Computed values

PBEsol+U+SOC run on L21 InPd₂Gd, under biaxial strain of +2% in the (001) plane, other dimensions fixed finished: density of states within about 0.2 eV of the Fermi energy = 0.582 states/eV per atom, maximum local spin moment = 6.883 μ_B, maximum on-site orbital magnetic moment (absolute value) = 0.002 μ_B
PBEsol run on cubic InAuSc in F4̄3m finished: density of states within about 0.2 eV of the Fermi energy = 1.131 states/eV per atom, average electron speed at the Fermi level = 2.669 10⁵ m/s, polycrystalline shear modulus in the Voigt-Reuss-Hill approximation = 22.49 GPa, aggregate Young's modulus Y (VRH) = 62.43 GPa, single-crystal elastic constant C11 = 125.8 GPa, single-crystal elastic constant C12 = 76.64 GPa
LDA (VWN) run on NiPtCuAl in Pmmm, on the lattice of AgPtCuAl finished: density of states within about 0.2 eV of the Fermi energy = 0.288 states/eV per atom, average electron speed at the Fermi level = 4.215 10⁵ m/s, maximum local spin moment = 0.000 μ_B
HSEsol run on cubic GaLi₃ in Fm3̄m, (110) in-plane biaxial strain of -1.2% finished: density of states within about 0.2 eV of the Fermi energy = 0.332 states/eV per atom, average electron speed at the Fermi level = 9.599 10⁵ m/s, energy difference ΔE with respect to the unstrained lattice = 0.703 meV/atom, average in-plane stress (σxx + σyy)/2 (tensile > 0) = -0.803 GPa
HSE06 run on tetragonal In₄PdNi in P4/mmm finished: density of states within about 0.2 eV of the Fermi energy = 0.310 states/eV per atom
HSE06 run on tetragonal Cr₂LaSi₂C in P4/mmm, +1% [001] uniaxial strain, lateral dimensions fixed finished: density of states within about 0.2 eV of the Fermi energy = 0.301 states/eV per atom, energy difference ΔE with respect to the unstrained lattice = 1.361 meV/atom, longitudinal stress in uniaxial tension (+) or compression (−) = 3.053 GPa
AM05 run on Fe2B in C2/m finished: density of states within about 0.2 eV of the Fermi energy = 0.720 states/eV per atom, spin polarisation near the Fermi level = -33.35 %, maximum local spin moment = 1.983 μ_B; vs measured: Fe2B (tetragonal CuAl2-type, I4/mcm): ordered moment 1.9 μB (for Fe)
HISS run on HfMo2VC4 in P4/mmm finished: density of states within about 0.2 eV of the Fermi energy = 0.332 states/eV per atom